{"formula": "CoFeB", "sg": "Ima2, No. 46", "case": "(010) slab, 5.0 Å film", "xc": "DFT (PBEsol)", "net magnetic moment [μB per atom]": 1.0}
{"formula": "AuMg", "sg": "R-3m, No. 166", "xc": "DFT (PBEsol)", "lattice constant a [Å]": 4.602, "lattice constant c [Å]": 5.640, "density [g/cm³]": 10.66, "mean distance to the nearest neighbour [Å]": 2.818, "mean distance from Au to its 8 nearest neighbours [Å]": 2.819}
{"formula": "orthorhombic GeSe", "case": "2D sheet, 1 layer", "xc": "HSE06@PBE", "ionization potential [eV]": 4.8, "measured": "GeSe (orthorhombic (GeS-type, Pnma)): ionisation energy = 5.47 eV (photoemission)"}
{"formula": "Ni", "sg": "Fm-3m", "case": "(111) surface, 10.0 Å film", "xc": "WC", "remark": "doubtful: it includes the strain energy of another functional's geometry", "surface energy [J/m²]": 2.3, "measured": "Ni (Fm-3m): mean surface energy = 2.28 J/m² (crystal-vapor)"}
{"formula": "CrWB8", "sg": "C2/m, No. 12", "case": "neutral O interstitial defect, 30-atom cell, from the pure elements", "xc": "DFT (PBEsol)", "formation energy [eV]": 1.6}
{"formula": "In5CuO8", "sg": "F-43m, No. 216", "case": "neutral O vacancy defect (next to 4 In), 28-atom cell", "xc": "r2SCAN+rVV10", "density of states within about 0.4 eV of the Fermi level [states/eV per atom]": 0.264}
{"formula": "α-W", "xc": "DFT (PBE)", "volume [Å³ per atom]": 16, "measured": "volume = 15.85 Å³/atom (diffraction)"}
{"formula": "Ta2BP", "case": "(11-20)-oriented film, about 8 Å thick (on the ordered crystal's own axes), with Ga for the outermost B", "xc": "revPBE", "calculated band gap [eV]": 0.0}
{"formula": "InTe", "sg": "R3m, No. 160", "case": "2D sheet, 2 layers", "xc": "r2SCAN+D3(BJ)", "remark": "doubtful", "ionization potential [eV]": 5.2}
{"formula": "3C-Ag", "case": "(111) slab, 4.8 Å film", "xc": "r2SCAN+rVV10", "work function [eV]": 4.5, "measured": "work function = 4.53 eV (single crystal, (111) face, recommended from several methods)"}
{"formula": "Zn3Hg2SeTe4", "sg": "Imm2, No. 44", "case": "(010) slab, 6.5 Å film", "xc": "PBE+D3", "remark": "doubtful: it includes the strain energy of another functional's geometry", "surface energy [J/m²]": 0.4}
{"formula": "α-Bi2Mg3", "xc": "PBE+D3(BJ)", "remark": "doubtful: it includes the strain energy of another functional's geometry", "formation energy [eV per atom]": -0.2, "measured": "formation enthalpy = -126.8 kJ/mol"}